When CdSc2O4 in Fd-3m is calculated with SevenNet-0 (machine-learned potential) (remark: without LO-TO splitting), the top optical phonon is 618 cm-1.

We ran DFT-PBEsol on MgWO4 (magnesium wolframate) in I4_1/amd (remark: without LO-TO splitting) and found that its top optical phonon is 980 cm-1. In the lab, MgWO4 (P2/c) shows a highest zone-centre phonon of 917 cm⁻¹ (Raman spectroscopy).

When B2 CuPd in Pm-3m (-1% biaxial strain in the (001) plane) is calculated with SevenNet-0 (machine-learned potential) (remark: without LO-TO splitting), the top optical phonon is 195 cm-1.

We ran PET-MAD-S 1.6 (machine-learned potential) on an isolated sheet of MoS2 (moly disulfide) (remark: without LO-TO splitting) and found that its top optical phonon is 434 cm-1.

When NbRe2 in P-3m1 is calculated with revPBE (remark: without LO-TO splitting), the top optical phonon is 215 cm-1.

We ran PET-OMat-S (machine-learned potential) on CdCu3O4 in P3m1 (remark: without LO-TO splitting) and found that its top optical phonon is 484 cm-1.

We ran GFN1-xTB (tight binding) on Si (elemental silicon) (remark: without LO-TO splitting) and found that its top optical phonon is 440 cm-1. Experiment gives it a highest zone-centre phonon of 520.9 cm⁻¹ (Raman).

When LaTeCl in P4/nmm (-1.2% uniaxial strain along [110]) is calculated with PET-OMat-S (machine-learned potential) (remark: without LO-TO splitting), the top optical phonon is 237 cm-1.